[MACE-MPA-0 (machine-learned potential)] SnBi [Cmce]: formation enthalpy = 0.05 eV per atom
[DFT (PBEsol)] Al2In3P5 [R3m, no. 160] (remark: doubtful: it includes the strain energy of another functional's geometry): formation enthalpy = -0.32 eV per atom
[MS2] Ni2CdO4 [I41/amd, no. 141] (remark: doubtful: it includes the strain energy of another functional's geometry): formation enthalpy = -1.12 eV per atom
[revPBE] NiIrTi2Si2 [P21/m, no. 11] (remark: doubtful: it includes the strain energy of another functional's geometry): formation enthalpy = -0.89 eV per atom
[DFT (PBEsol)] Pt2SiGe [Pmc21]: formation enthalpy = -0.61 eV per atom
[DFT (PBEsol)] Bi4S3Te3 [Cm, no. 8]: formation enthalpy = -0.27 eV per atom
[DFT (LDA)] ReAg2Cl6 [R-3], sheet, 1 layer (remark: doubtful: it includes the strain energy of another functional's geometry): formation enthalpy = -0.60 eV per atom
[DFT (r2SCAN)] KAgBr2 [P-3m1]: formation enthalpy = -1.27 eV per atom
[DFT (r2SCAN)] BAs [P63/mmc] (remark: doubtful: it includes the strain energy of another functional's geometry): formation enthalpy = 0.29 eV per atom
[DFT (PBEsol)] PbSnGe2Se4 [P4/mmm, no. 123]: formation enthalpy = -0.30 eV per atom
[SevenNet-l3i5 (machine-learned potential)] Cu3InO2 [R-3m, no. 166]: formation enthalpy = -0.48 eV per atom
[DFT (PBE)] CsAuO [I4/mmm] (remark: doubtful: it includes the strain energy of another functional's geometry): formation enthalpy = -0.85 eV per atom
[DFT (PBEsol)] Ga3InAl2As2N4 [P1, no. 1]: formation enthalpy = -0.47 eV per atom
[DFT (PBEsol)] greenockite (cadmium(II) sulfide): formation enthalpy = -0.64 eV per atom; vs lab value: formation enthalpy = -161.9 kJ/mol (hexagonal)
[PW91] Al3Ga2InP6 [Cm, no. 8] (remark: doubtful: it includes the strain energy of another functional's geometry): formation enthalpy = -0.51 eV per atom
[DFT (PBEsol)] Ga2AlTiO6 [R3, no. 146]: formation enthalpy = -2.44 eV per atom
[SevenNet-0 (machine-learned potential)] ZrGeO4 [I41/a]: formation enthalpy = -2.54 eV per atom
[SevenNet-0 (machine-learned potential)] B33 NiZr [Cmcm, no. 63]: formation enthalpy = -0.43 eV per atom; vs lab value: formation enthalpy = -97.1 kJ/mol (powder, calorimetry)
[SCAN] thallium monoselenide (TlSe) [I4/mcm, no. 140] (remark: doubtful: it includes the strain energy of another functional's geometry): formation enthalpy = -0.27 eV per atom; vs lab value: formation enthalpy = -61.3 kJ/mol (298 K)
[vdW-DF-cx] alpha-SnO [P4/nmm], sheet, 1 layer (remark: doubtful: it includes the strain energy of another functional's geometry): formation enthalpy = -1.35 eV per atom
[DFT (PBE)] iron trigallide (FeGa3) [P42/mnm, no. 136]: formation enthalpy = -0.24 eV per atom; vs lab value: formation enthalpy = -99.2 kJ/mol (powder, 298 K, direct synthesis calorimetry)
[MACE-MPA-0 (machine-learned potential)] GeSn5N8 [Pm, no. 6]: formation enthalpy = 0.20 eV per atom
[DFT (PBEsol)] NiCoHfSi2 [P4/nmm, no. 129]: formation enthalpy = -0.84 eV per atom
[WC] SnIn [C2/m, no. 12] (remark: doubtful: it includes the strain energy of another functional's geometry): formation enthalpy = 0.01 eV per atom
[DFT (PBE)] CrTiP [P-62m, no. 189]: formation enthalpy = -0.97 eV per atom
[DFT (PBE)] FeB-type titanium monosilicide [Pnma, no. 62] (remark: doubtful: it includes the strain energy of another functional's geometry): formation enthalpy = -0.77 eV per atom; vs lab value: formation enthalpy = -143 kJ/mol, or -0.741 eV/atom (mass spectrometry)
[PET-MAD-S 1.6 (machine-learned potential)] ZrTiSe2Te2 [Pm] (remark: doubtful: it includes the strain energy of another functional's geometry): formation enthalpy = -1.15 eV per atom
[DFT (LDA)] Ga3Se2S [Cm] (remark: doubtful: it includes the strain energy of another functional's geometry): formation enthalpy = -0.62 eV per atom
[DFT (LDA)] In4Cu [Ccce, no. 68] (remark: doubtful: it includes the strain energy of another functional's geometry): formation enthalpy = -0.01 eV per atom
[DFT (PBE)] Si8GeC7 [Pm, no. 6]: formation enthalpy = 0.43 eV per atom
[DFT (PBE)] Sn8CuAu [C222, no. 21]: formation enthalpy = -0.02 eV per atom
[DFT (PBEsol)] Pt2Pd2SiGe3 [Pm, no. 6]: formation enthalpy = -0.54 eV per atom